* In₂AlP₃ (I-4m2): GFN1-xTB (tight binding) volume per atom 25 Å^3/atom
* K3RbF4 (Cmmm): PBE volume per atom 21 Å^3/atom
* Ta₅P₆ (P6₃/mcm): PET-OMAD-S (machine-learned potential) volume per atom 16 Å^3/atom
* TaWCrP₃ (P3m1): MACE-MPA-0 (machine-learned potential) volume per atom 14 Å^3/atom
* lanthanum silver oxysulfide (LaAgOS) (P4/nmm): PBE volume per atom 19 Å^3/atom [expt.: volume = 18.53 Å³/atom (diffraction)]
* CuCl (I41/amd), +2.4% uniaxial strain along [100]: PET-MAD-S 1.6 (machine-learned potential) volume per atom 21 Å^3/atom [expt.: unstrained CuCl (P63mc): volume = 21.25 Å³/atom (diffraction)]
* BiSbTe₃ (R3m): PET-OMat-S+D3(BJ) (machine-learned potential) volume per atom 33 Å^3/atom
* CuPt-ordered InAlP₂ (R3m), (0001) biaxial strain, ε = -2.4%: PBEsol volume per atom 22 Å^3/atom
* Hf₂ZrNbO₈ (Amm2): MACE-MPA-0 (machine-learned potential) volume per atom 11 Å^3/atom
* ScHf5 (P-62m): PBE volume per atom 23 Å^3/atom
* half-Heusler ScPdSb: LDA volume per atom 20 Å^3/atom
* NbV₄C₃ (P6₃/mmc), under an applied pressure of 5 GPa: LDA volume per atom 10 Å^3/atom
* Ge₈S₃Se₂Te₃ (C2/m), under an applied pressure of 1.5 GPa: PBEsol volume per atom 22 Å^3/atom
* Sr₂SbVO₆ (Pm), +1% [100] uniaxial strain: PBE volume per atom 16 Å^3/atom
* AlB₃N₄ (Imm2), under an applied pressure of 2 GPa: GFN1-xTB (tight binding) volume per atom 10 Å^3/atom
* BiRuFe₂O₆ (R3): PBEsol (remark: doubtful) volume per atom 11 Å^3/atom
* Mg₅ZnO₆ (C2/m): PBE volume per atom 10 Å^3/atom
* EuGe2-type calcium disilicide (P-3m1), (11-20) biaxial strain, ε = -2.25%: LDA volume per atom 20 Å^3/atom [expt.: unstrained CaSi2 (P-3m1): volume = 22.25 Å³/atom (diffraction)]
* Pb₅S₂Se₃ (C2/m): PBE volume per atom 29 Å^3/atom
* Li₂CoMn₃O₈ (R-3m), +2% [11-20] uniaxial strain: MACE-MPA-0 (machine-learned potential) volume per atom 10 Å^3/atom
* Ti₄C₃N (R-3m), (0001) biaxial strain, ε = +1.5%: PBEsol volume per atom 10 Å^3/atom
* Cd₃SSe₂ (R3), (0001) biaxial strain, ε = +2%: PET-OMAD-S (machine-learned potential) volume per atom 28 Å^3/atom
* β-HgS (F-43m): optB88-vdW volume per atom 27 Å^3/atom [expt.: volume = 25.05 Å³/atom (diffraction)]
* zinc-blende ZnO, (110) biaxial strain, ε = -1.5%: PBEsol volume per atom 12 Å^3/atom [expt.: unstrained ZnO (P63mc): volume = 11.90 Å³/atom (293 K, diffraction)]
* La₂AgPbSi₂ (Imm2): MACE-MPA-0 (machine-learned potential) volume per atom 25 Å^3/atom
* AuCu₅Sn₆ (P-3m1): r2SCAN volume per atom 19 Å^3/atom
* khatyrkite (Al₂Cu): PBEsol volume per atom 14 Å^3/atom [expt.: volume = 14.96 Å³/atom (diffraction)]
* TaSbO₅ (Pm), +1.2% [010] uniaxial strain: PBEsol volume per atom 14 Å^3/atom
* ZnCd₃O₄ (P-43m): r2SCAN volume per atom 15 Å^3/atom
* Ti₃Nb₃Al₂C₄ (P-3m1): r2SCAN volume per atom 13 Å^3/atom
* In₂GeSiO₇ (Cm), -3% [100] uniaxial strain: PET-OMAD-S (machine-learned potential) volume per atom 12 Å^3/atom
* R-phase bismuth ferrite, (0001) biaxial strain, ε = -1.5%: PET-OMat-S (machine-learned potential) (remark: not the ground state) volume per atom 13 Å^3/atom [expt.: unstrained BiFeO3 (R3c): volume = 12.48 Å³/atom (diffraction)]